DFT results

PbCoCu2O4 [P4/mmm] / HSE06 (remark: doubtful: the cells may be in different spin or electronic states, so their differences needn't come from the stated change) / magnetic moment: 0.27 Bohr magnetons per atom
antiperovskite Fe3PdN / rVV10 / magnetic moment: 1.63 Bohr magnetons per atom
SrMoF6 [I4/m], under uniaxial strain of +2% in the [110] direction / vdW-DF-C09 / magnetic moment: 0.25 Bohr magnetons per atom
FeN4 [P-1] / r²SCAN / magnetic moment: 0.00 Bohr magnetons per atom
Cu2Sb-type MnAlGe, -2% (110) biaxial strain / rev-vdW-DF2 / magnetic moment: 0.56 Bohr magnetons per atom [experimental value: unstrained MnAlGe (Cu2Sb type, P4/nmm): saturation moment per atom 0.567 μB (spontaneous moment)]
Ni7Ge [Fm-3m] / LDA / magnetic moment: 0.28 Bohr magnetons per atom
Mn2FeGe3 [Cmmm] / r²SCAN / magnetic moment: 1.03 Bohr magnetons per atom
Ni5Al [Cmmm] / LDA / magnetic moment: 0.20 Bohr magnetons per atom
CePdBi [P63/mmc], on the lattice of CePdSb / PBEsol / magnetic moment: 0.33 Bohr magnetons per atom
VCr3SeS5 [P1] / HISS (remark: not the ground state) / magnetic moment: 1.10 Bohr magnetons per atom
CaCoMnGe2 [I-4m2] / LDA / magnetic moment: 0.41 Bohr magnetons per atom
Mo3Co [Pm-3n] / r²SCAN (remark: doubtful) / magnetic moment: 0.55 Bohr magnetons per atom
TmBi2S4Br [P4/mmm] / PBEsol / magnetic moment: 0.22 Bohr magnetons per atom
SrRuTeO6 [P312], under uniaxial strain of -1.6% in the [0001] direction / HSE06 / magnetic moment: 0.22 Bohr magnetons per atom
NbRhCo2Ni2 [Imm2] / LDA / magnetic moment: 0.28 Bohr magnetons per atom
Sr2TiGaN [P4/mmm] / r²SCAN+SOC / magnetic moment: 0.22 Bohr magnetons per atom
SmGaSe2 [Pm] / HSE06 / magnetic moment: 1.28 Bohr magnetons per atom
IrCo2Al2Ga [I4/mmm] / HSE03 / magnetic moment: 0.25 Bohr magnetons per atom
CrNbHfN3 [Imm2] / r²SCAN / magnetic moment: 0.40 Bohr magnetons per atom
Co3NiAl4 [Im-3m] / HSE06 / magnetic moment: 0.39 Bohr magnetons per atom
MgLaMn2Al [F222] / r²SCAN+SOC / magnetic moment: 0.77 Bohr magnetons per atom
L10 FePt [P4/mmm], at the lattice parameters of RuPt / WC / magnetic moment: 1.63 Bohr magnetons per atom [experimental value: unstrained FePt (P4/mmm): net moment 1.7 μB/atom]
CsOsF6 [R-3m] / r²SCAN+SOC / magnetic moment: 0.36 Bohr magnetons per atom
CeHI2 [P63/mmc] / rVV10+SOC / magnetic moment: 0.24 Bohr magnetons per atom